Simulation summary

* SbAlNP (R3m, no. 160): PET-OMAD-S (machine-learned potential) volume per atom 16.4 Å^3/atom
* AgCuAl₃ (P3m1, no. 156), -0.8% biaxial strain in the (0001) plane: PET-OMat-S (machine-learned potential) volume per atom 16.4 Å^3/atom
* LaYTa₂O₈ (P2, no. 3), -1% biaxial strain in the (010) plane: MACE-MPA-0 (machine-learned potential) volume per atom 13.3 Å^3/atom
* Au₂InSnSb₂ (R3m, no. 160), -1.5% uniaxial strain along [0001]: PET-OMAD-S (machine-learned potential) volume per atom 24.9 Å^3/atom
* TaNbCN (Pmm2, no. 25): SCAN volume per atom 11.2 Å^3/atom
* half-Heusler PdMnSb (F4̄3m, no. 216): GGA-PBE volume per atom 20.0 Å^3/atom; vs lab value: volume = 20.16 Å³/atom (diffraction)
* GaB₃SbAs₃ (R3m, no. 160): MACE-MPA-0 (machine-learned potential) volume per atom 17.1 Å^3/atom
* In₇Sb₅As₂ (R3m, no. 160): GGA-PBE volume per atom 35.0 Å^3/atom
* Al₂NP (R3m, no. 160): PET-OMAD-S (machine-learned potential) volume per atom 14.9 Å^3/atom
* InNaO (P4/mmm): CHGNet 0.3.0 (machine-learned potential) volume per atom 17.7 Å^3/atom
* BaPbTi2O6 (Pm), -0.5% biaxial strain in the (001) plane: GGA-PBEsol volume per atom 12.5 Å^3/atom
* 4H-ZnS: GGA-PBE volume per atom 20.6 Å^3/atom; vs lab value: volume = 19.81 Å³/atom (4-layer polytype, diffraction)
* CsPbClBr₂ (P4/mmm, no. 123), -3% uniaxial strain along [100]: DFT-LDA volume per atom 36.7 Å^3/atom
* Hf2ZrTiO8 (C222), +1.6% uniaxial strain along [001]: GGA-PBEsol volume per atom 13.3 Å^3/atom
* In₂Ag₃Bi₂ (C2/m, no. 12): PET-OMat-S (machine-learned potential) volume per atom 24.8 Å^3/atom
* orthorhombic tridymite (SiO₂) (C222₁, no. 20), -2% uniaxial strain along [001]: GGA-PBE volume per atom 15.4 Å^3/atom; vs lab value: unstrained SiO2 (C2221): volume = 15.08 Å³/atom (diffraction)